Mo$_3$VS$_3$Te$_5$ (space group P1), Bi$_{\mathrm{Mo}}$ defect (site 1 of 3), 1 in 6 by HSE06 -> near-Fermi-level density of states (DOS, window half-width ≈ 0.4 eV) 0.342 states/eV per atom
Ti$_4$Nb$_4$Si$_5$Ge$_3$ (space group Pm), Pb$_{\mathrm{Si}}$ defect (site 3 of 5), 1 in 10 by PBEsol -> near-Fermi-level density of states (DOS, window half-width ≈ 0.4 eV) 0.567 states/eV per atom
Ti3VWC5 (space group R3m) by SCAN+rVV10 -> near-Fermi-level density of states (DOS, window half-width ≈ 0.4 eV) 0.347 states/eV per atom
MgPt$_5$Ga (space group P4/mmm), In$_{\mathrm{Ga}}$ defect, 1 in 4 by r²SCAN -> near-Fermi-level density of states (DOS, window half-width ≈ 0.4 eV) 0.696 states/eV per atom
Nb$_3$VRu$_4$ (space group P4/mmm), neutral Vac$_{\mathrm{Nb}}$ defect (12-fold site), 32-atom cell by HSE06 -> near-Fermi-level density of states (DOS, window half-width ≈ 0.4 eV) 0.665 states/eV per atom
TaN (space group P-62m) by HSE06 -> near-Fermi-level density of states (DOS, window half-width ≈ 0.4 eV) 0.072 states/eV per atom
Co$_3$Cu$_4$ (space group R$\bar{3}$m) by optB88-vdW -> near-Fermi-level density of states (DOS, window half-width ≈ 0.4 eV) 0.923 states/eV per atom, electron spin polarization in an energy window around E$_F$ -59.79 %, maximum spin magnetic moment on a single atom 1.526 Bohr magnetons
Sc$_2$AsTe (space group R$\bar{3}$m) by MS-PBEl -> near-Fermi-level density of states (DOS, window half-width ≈ 0.4 eV) 0.431 states/eV per atom
Nb$_3$Zn (space group Pm$\bar{3}$n), neutral V$_{\mathrm{Nb}}$ defect, 32-atom cell by HSE12s -> near-Fermi-level density of states (DOS, window half-width ≈ 0.4 eV) 0.925 states/eV per atom
Ru$_2$NiCuAl$_2$ (space group P4mm), neutral V$_{\mathrm{Al}}$ defect (14-fold site), 24-atom cell by PBEsol -> near-Fermi-level density of states (DOS, window half-width ≈ 0.4 eV) 1.003 states/eV per atom
HfCoAl (space group P31m), Ga$_{\mathrm{Co}}$ defect (9-fold site), 1 in 9 by AM05 -> near-Fermi-level density of states (DOS, window half-width ≈ 0.4 eV) 0.636 states/eV per atom
LaRhSb$_2$ (space group C2/m), neutral Sb$_{\mathrm{i}}$ defect, 32-atom cell by HSE06 -> near-Fermi-level density of states (DOS, window half-width ≈ 0.4 eV) 0.377 states/eV per atom
Ta$_5$W$_5$Mo$_2$ (space group C2/m), neutral V$_{\mathrm{Ta}}$ defect (next to 2 Mo, 2 Ta and 4 W), 36-atom cell by HSE03 -> near-Fermi-level density of states (DOS, window half-width ≈ 0.4 eV) 0.548 states/eV per atom
Y$_3$Rh$_9$Sn$_3$Si$_2$ (space group P$\bar{6}$2m), neutral V$_{\mathrm{Rh}}$ defect (12-fold site), 34-atom cell by r²SCAN+D3(BJ) -> near-Fermi-level density of states (DOS, window half-width ≈ 0.4 eV) 0.305 states/eV per atom
Ge$_2$SnTe$_4$ (space group P$\bar{1}$) by LDA -> near-Fermi-level density of states (DOS, window half-width ≈ 0.4 eV) 0.400 states/eV per atom
La2Cu3Ga (space group Fmmm), Pd substituting for Cu (site 2 of 2), 5.56% Pd by PBEsol -> near-Fermi-level density of states (DOS, window half-width ≈ 0.4 eV) 0.796 states/eV per atom
ScGe$_3$ (space group Cmcm), neutral V$_{\mathrm{Ge}}$ defect (site 3 of 3), 32-atom cell by LDA -> near-Fermi-level density of states (DOS, window half-width ≈ 0.4 eV) 0.387 states/eV per atom
NiSnSb (space group Pmn2$_1$), Pd$_{\mathrm{Ni}}$ defect, 1 in 8 by vdW-DF -> near-Fermi-level density of states (DOS, window half-width ≈ 0.4 eV) 0.381 states/eV per atom
In5N3P2 (space group R3m) by LDA -> near-Fermi-level density of states (DOS, window half-width ≈ 0.4 eV) 0.086 states/eV per atom
tetragonal CeRu2Ge2 (space group I4/mmm, #139) by PBEsol -> near-Fermi-level density of states (DOS, window half-width ≈ 0.4 eV) 1.603 states/eV per atom, electron spin polarization in an energy window around E$_F$ 38.58 %, maximum spin magnetic moment on a single atom 0.511 Bohr magnetons [experiment: ordered moment 1.98 μB (for Ce, 1.5 K, neutron powder diffraction)]
Ge$_4$SiC (space group I$\bar{4}$m2) by r²SCAN+D3(BJ) -> near-Fermi-level density of states (DOS, window half-width ≈ 0.4 eV) 0.063 states/eV per atom
YHfB$_4$ (space group P$\bar{3}$m1) by optB86b-vdW -> near-Fermi-level density of states (DOS, window half-width ≈ 0.4 eV) 0.228 states/eV per atom
TiCrAlC (space group P$\bar{6}$m2), neutral V$_{\mathrm{C}}$ defect, 32-atom cell by PBEsol -> near-Fermi-level density of states (DOS, window half-width ≈ 0.4 eV) 0.735 states/eV per atom, electron spin polarization in an energy window around E$_F$ -2.09 %, net spin magnetization integrated over the cell 2.151 Bohr magnetons, maximum spin magnetic moment on a single atom 0.580 Bohr magnetons
Hf$_2$Ti$_4$NbN$_7$ (space group I4mm), Zr$_{\mathrm{Ti}}$ defect (site 4 of 4), 12.5% Zr by PBEsol -> near-Fermi-level density of states (DOS, window half-width ≈ 0.4 eV) 0.395 states/eV per atom
HfV (space group Pm-3m) by PBEsol -> near-Fermi-level density of states (DOS, window half-width ≈ 0.4 eV) 1.619 states/eV per atom, electron spin polarization in an energy window around E$_F$ -11.60 %, arithmetic mean of the Voigt and Reuss shear moduli 26.40 GPa, aggregate Young's modulus Y (VRH) 73.16 GPa, maximum spin magnetic moment on a single atom 1.393 Bohr magnetons, ΔH$_{mix}$ from the Im$\bar{3}$m end members V and Hf 118.1 meV/atom
Ba$_3$ZrRu$_2$O$_9$ (space group P6$_3$/mmc), S$_{\mathrm{O}}$ defect (next to 2 Ru), 1 in 18 by r²SCAN -> near-Fermi-level density of states (DOS, window half-width ≈ 0.4 eV) 0.434 states/eV per atom
Y$_4$PtGa$_3$ (space group P1), neutral Ga$_{\mathrm{Y}}$ defect (next to 3 Ga and 4 Pt), 32-atom cell by r²SCAN -> near-Fermi-level density of states (DOS, window half-width ≈ 0.4 eV) 0.659 states/eV per atom
Ba2SrAg (space group R3m), neutral Ba vacancy (3-fold site), 28-atom cell by r²SCAN -> near-Fermi-level density of states (DOS, window half-width ≈ 0.4 eV) 1.168 states/eV per atom
LaAg$_8$Te$_6$ (space group R$\bar{3}$), In$_{\mathrm{Ag}}$ defect (7-fold site), 1 in 16 by PBEsol -> near-Fermi-level density of states (DOS, window half-width ≈ 0.4 eV) 0.193 states/eV per atom
Ta$_4$NbCN$_4$ (space group P3m1), Mo$_{\mathrm{Nb}}$ defect, 1 in 4 by LDA -> near-Fermi-level density of states (DOS, window half-width ≈ 0.4 eV) 0.291 states/eV per atom
Nb$_{10}$LiGa$_7$ (space group P1), middle pair by SOGGA -> near-Fermi-level density of states (DOS, window half-width ≈ 0.4 eV) 0.590 states/eV per atom
Pt$_2$AgGa (space group P4/mmm), neutral Pt$_{\mathrm{i}}$ defect, 32-atom cell by r²SCAN+SOC -> near-Fermi-level density of states (DOS, window half-width ≈ 0.4 eV) 0.276 states/eV per atom